Simulation summary

We ran SevenNet-0 (machine-learned potential) on KSiO2H in Cmcm, #63 (remark: doubtful: it relaxed to a cell whose proportions differ from the given one's by over 8%) and found that its atomic volume is 23.5 A^3/atom.
We ran PET-OMat-S+D3(BJ) (machine-learned potential) on CsBrF6 in R-3m, #166 (biaxially strained by +2.25% in the (11-20) plane) and found that its atomic volume is 19.8 A^3/atom. As measured, unstrained CsBrF6 (R-3) has a volume of 17.48 Å³/atom (diffraction).
When ordered Mg0.5Hg0.5Se in P-4m2, #115 is calculated with PET-OMAD-S (machine-learned potential), the atomic volume is 27.4 A^3/atom.
When Si3As4 in P63/m is calculated with DFT (PBEsol), the atomic volume is 24.5 A^3/atom.
We ran PET-OMat-S (machine-learned potential) on ReCu4In in F-43m and found that its atomic volume is 13.7 A^3/atom.
When Ag4LaSi2 in I4/mmm, #139 is calculated with PET-OMat-S (machine-learned potential), the atomic volume is 19.4 A^3/atom.
When Al4V4NbTa3 in Pmm2, #25 is calculated with SevenNet-0 (machine-learned potential) (remark: doubtful: it relaxed to a cell whose proportions differ from the given one's by over 8%), the atomic volume is 15.7 A^3/atom.
When ordered In0.6Al0.4As in R3m, #160 is calculated with DFT-LDA, the atomic volume is 25.4 A^3/atom.
We ran PET-MAD-S 1.6 (machine-learned potential) on InAu3 in Pmmn, #59 (uniaxially strained by -3% along [001]) and found that its atomic volume is 18.6 A^3/atom. In experiments on unstrained InAu3 (Pmmn), the volume is 17.98 Å³/atom (diffraction).
We ran PET-OMat-S (machine-learned potential) on PtMo3 in P2/m, #10 and found that its atomic volume is 15.7 A^3/atom. Experimentally, PtMo3 (Pm-3n) has a volume of 15.50 Å³/atom (diffraction).
We ran DFT (PBEsol) on MgHgSn2As4 in I-4 and found that its atomic volume is 27.8 A^3/atom.
When PbFeCo2 in Fm-3m, #225 is calculated with r2SCAN meta-GGA, the atomic volume is 14.0 A^3/atom.
When GaPtMgCaO6 in R3, #146 is calculated with DFT (PBEsol), the atomic volume is 10.9 A^3/atom.
When In4PN2Sb in P-4m2, #115 is calculated with HSE12, the atomic volume is 21.7 A^3/atom.
We ran DFT (PBEsol) on ZrGeO4 in I41/a, #88 (biaxially strained by +0.8% in the (100) plane) and found that its atomic volume is 10.5 A^3/atom. In experiments on unstrained ZrGeO4 (I41/a), the volume is 10.41 Å³/atom (diffraction).
When FeSi in R-3m is calculated with r2SCAN meta-GGA, the atomic volume is 10.2 A^3/atom.
We ran r2SCAN meta-GGA on AlGa2In2N5 in R3m, #160 and found that its atomic volume is 12.8 A^3/atom.
When Pt2Ru4MoTa in I4/mmm, #139 is calculated with HSE06 hybrid DFT, the atomic volume is 14.3 A^3/atom.
We ran mBEEF on SrSeO4 in I41/amd, #141 and found that its atomic volume is 15.9 A^3/atom. As measured, SrSeO4 (P21/c) has a volume of 14.52 Å³/atom (diffraction).
When Bi2Au3Rb2Cs in R-3m, #166 is calculated with DFT-LDA, the atomic volume is 30.7 A^3/atom.
When GaAuZr2 in Pmmm, #47 is calculated with OFR2, the atomic volume is 18.7 A^3/atom.
We ran BEEF-vdW on alpha-Ta2C in P-3m1 and found that its atomic volume is 14.0 A^3/atom. Experimentally, Ta2C (P-3m1) has a volume of 13.77 Å³/atom (293 K, diffraction).
We ran MACE-MPA-0 (machine-learned potential) on Co2LaB2 in I4/mmm, #139 (biaxially strained by -1% in the (001) plane) and found that its atomic volume is 13.0 A^3/atom.
When Ag2LaMg in R-3m, #166 is calculated with SCAN+rVV10, the atomic volume is 23.5 A^3/atom.